| Crystal | Space group | System | observed | Theory | Remark | Result |
|---|---|---|---|---|---|---|
| BaBPF10 | No. 189 | (0001) biaxial strain, ε = +1% | - | DFT-PBE | - | atomic volume 15.7 Å^3/atom |
| Ta2Nb4S15 | No. 8 | - | - | SevenNet-l3i5 (machine-learned potential) | without LO-TO splitting | highest phonon wavenumber at q = 0 (without LO–TO splitting) 477 1/cm |
| LaYV2O6 | No. 123 | - | - | PBEsol+U | not the ground state; doubtful | magnetic moment per atom 0.22 Bohr magnetons per atom |
| In2Ga8As5Sb5 | No. 8 | (001) biaxial strain, ε = -2% | - | DFT-PBEsol | doubtful | energy relative to the unstrained structure 7.353 meV per atom |
| PtSnS2Se2 | No. 156 | - | - | PBE+D3(BJ) | - | formation energy -0.41 eV atom⁻¹ |
| CrAu4 | No. 87 | -1% uniaxial deformation along [100] | - | DFT-PBE | - | atomic volume 17.4 Å^3/atom |
| monoclinic NaOH | - | -2% uniaxial deformation along [100] | unstrained NaOH (P21/m): volume 10.98 Å³/atom (diffraction) | PET-OMat-S (machine-learned potential) | - | atomic volume 11.1 Å^3/atom |
| Ba2PbTiO6 | No. 225 | - | - | MACE-MPA-0 (machine-learned potential) | - | atomic volume 14.6 Å^3/atom |
| WMo3S6Se2 | No. 6 | -1% uniaxial deformation along [010] | - | r2SCAN+D3(BJ) | doubtful | average electron effective mass 0.67 m0 |
| Hf2SiN4 | No. 9 | - | - | DFT-PBE | - | atomic volume 11.9 Å^3/atom |
| Nb4CN3 | P-3m1 | -1.6% biaxial strain in the (11-20) plane | - | DFT-PBEsol | - | electronic density of states near the Fermi level (within about 0.2 eV) 0.295 states/eV per atom; energy relative to the unstrained structure 12.44 meV per atom; mean in-plane normal stress in the tension-positive convention -11.65 GPa |
| SnPbO3 | No. 38 | -3.6% biaxial strain parallel to (001), zero out-of-plane strain | - | DFT-PBEsol | - | directionally averaged hole effective mass (harmonic mean) 0.695 m0; energy relative to the unstrained structure 43.59 meV per atom; mean in-plane normal stress in the tension-positive convention -14.91 GPa |
| YSc2In2N5 | No. 44 | (001) biaxial strain, ε = +1.6% | - | DFT-HSE06 | - | computed minimum direct band gap 2.595 eV |
| ScYO3 | No. 194 | at 9 GPa | - | DFT-PBEsol | doubtful | directionally averaged hole effective mass (harmonic mean) 2.392 m0 |
| LaAu2Si2 | I4/mmm | -1.5% biaxial strain in the (001) plane | - | DFT-r2SCAN | - | electronic density of states near the Fermi level (within about 0.2 eV) 0.246 states/eV per atom; energy relative to the unstrained structure 4.706 meV per atom; mean in-plane normal stress in the tension-positive convention -2.642 GPa |
| Ge4S4SeTe3 | R3m | - | - | PET-MAD-S 1.6 (machine-learned potential) | - | C44 13.70 GPa; VRH Poisson's ratio 0.337; polycrystalline longitudinal elastic wave velocity vl 3.151 km s⁻¹; polycrystalline shear wave velocity 1.562 km s⁻¹; elastic Debye temperature θD 180.4 K |
| CoRu2O4 | No. 227 | - | - | RPBE | doubtful: it includes the strain energy of another functional's geometry | formation energy -0.43 eV atom⁻¹ |
| SrCdAsI | Pmm2 | - | - | PBE+D3(BJ) | - | computed bandgap energy 0.91 eV |
| MoRuSe2Te2 | No. 10 | - | - | DFT-PBE | - | electronic density of states near the Fermi level (within about 0.2 eV) 0.460 states/eV per atom |
| B12PbGe | No. 123 | - | - | PET-MAD-S 1.6 (machine-learned potential) | - | K0 150 GPa |
| Al2PAs | No. 160 | (11-20) biaxial strain, ε = +2.25% | - | SevenNet-0+D3(BJ) (machine-learned potential) | - | energy relative to the unstrained structure 10.16 meV per atom; mean in-plane normal stress in the tension-positive convention 3.378 GPa |
| FeCoPd2 | No. 119 | - | - | DFT-PBEsol | - | electronic density of states near the Fermi level (within about 0.2 eV) 1.076 states/eV per atom; avg. Fermi velocity vF 2.613 10⁵ m/s; electron spin polarization in an energy window around EF -71.80 %; maximum local spin moment 2.959 Bohr magnetons |
| ZrN | P63/mmc | - | - | DFT-r2SCAN | doubtful | avg. Fermi velocity vF 4.645 10⁵ m/s |
| Ca2LaNbO6 | Pmm2 | - | - | DFT-PBEsol | doubtful | directionally averaged hole effective mass (harmonic mean) 2.957 m0 |
| NbVO5 | Cm | -3.6% biaxial strain in the (001) plane, other dimensions held | - | DFT-PBEsol | - | average electron effective mass 1.36 m0 |
| WGeSi | No. 8 | - | - | DFT-PBEsol | - | atomic volume 14.2 Å^3/atom |
| 2H-ZnS | - | (0001) biaxial strain, ε = -1.2% | unstrained ZnS (P63mc): volume 19.81 Å³/atom (diffraction) | MACE-MPA-0 (machine-learned potential) | - | atomic volume 19.9 Å^3/atom |
| InGa4PSb4 | No. 160 | (10-10) biaxial strain, ε = +1% | - | DFT-PBEsol | - | c lattice constant 53.27 Å; ρ_calc 5.339 g/cm^3; average nearest-neighbor distance 2.610 Å; minimum first-shell distance around In 2.551 Å; longest center-to-vertex distance in the In coordination polyhedron 2.747 Å; ε⊥ (normal to the (10-10) plane) -0.720 % |
| InGaSSe | P-6m2 | -3% uniaxial strain along [0001], other dimensions held | - | r2SCAN+D3(BJ) | - | computed minimum direct band gap 0.886 eV |
| Pb5STe4 | No. 139 | - | - | MACE-MPA-0 (machine-learned potential) | - | atomic volume 33.9 Å^3/atom |
| HgZn2O3 | No. 156 | - | - | MACE-MPA-0 (machine-learned potential) | - | Hill-averaged shear modulus GH 25.68 GPa; E_VRH 71.20 GPa; C11 145.1 GPa; C12 76.26 GPa; C13 76.39 GPa; C33 203.4 GPa |
| Ba2CuSe3 | No. 174 | - | - | SevenNet-l3i5 (machine-learned potential) | without LO-TO splitting | highest phonon wavenumber at q = 0 (without LO–TO splitting) 231 1/cm |